We ran r2SCAN on the (001) surface of LaGaSe2 (space group Cmcm) (8.4 Å film) and found that its VBM depth below vacuum is 3.9 eV.
We ran PBE0 on Ga2InN3 (space group Pmn2_1, No. 31) and found that its theoretical VBM–CBM gap is 2.4 eV.
We ran HSE06 on a neutral Ti antisite on the Al site (next to 3 Al, 1 Cu and 8 Ti) in Al3Cu2Ti5 (space group P-1, No. 2) (30-atom supercell, referenced to the pure elements) (remark: doubtful: it includes the strain energy of another functional's geometry) and found that its E_form is 1.2 eV.
When a neutral S vacancy (site 4 of 4) in MnS2 (space group Pm, No. 6) (Mn-rich case, periodic cell with 24 atoms) is calculated with MACE-MPA-0 (machine-learned potential) (remark: doubtful: it includes the strain energy of another functional's geometry), the E_form is -0.1 eV.
When a Sn2Ge3SeTe4(11-20) slab (space group R3m, No. 160) (t_film = 4.3 Å) is calculated with HSE06, the theoretical VBM–CBM gap is 1.4 eV.
When Ga2Ir2ScMg (space group P-3m1, No. 164) is calculated with PET-OMat-S (machine-learned potential), the lowest Γ-point phonon frequency excluding acoustic modes (imaginary reported as negative) is 77.20 1/cm.
Experimentally, ZnSrO2 (Pnma) has a volume of 13.90 Å³/atom (diffraction). When ZnSrO2 (space group R-3m, No. 166) is calculated with rigid-ion Morse (force field) (remark: doubtful: it relaxed to a cell whose proportions differ from the given one's by over 8%), the V/N is 20 Å^3/atom.
When a Ni7Co4Fe(001) slab (space group P-1, No. 2) (t_film = 12.0 Å) is calculated with r2SCAN+rVV10, the magnetization M is 1.3 μ_B/atom.
We ran HSE06 on a neutral Te vacancy (site 2 of 4) in a sheet of Sb6SeTe8 (30-atom simulation cell) and found that its theoretical maximum bandgap in the neighbourhood of the Fermi energy is 0.950 eV and its theoretical HOMO-LUMO energy gap ΔE_HL is 0.950 eV.
We ran LDA on a two-dimensional (2D) nanosheet of TaVCSe2 (remark: doubtful) and found that its WF is 5.1 eV.
We ran PBEsol on a NiNb8(100) slab (space group I4/mmm, No. 139) (t_film = 9.6 Å) and found that its γ_surf is 2.8 J m-2.
We ran HSE06 on Be2GeSiAsP3 (space group P1, No. 1) and found that its Be2GeSiP4–Be2GeSiAs4 mixing energy (I-4 endmembers as reference) is 3.850 meV per atom.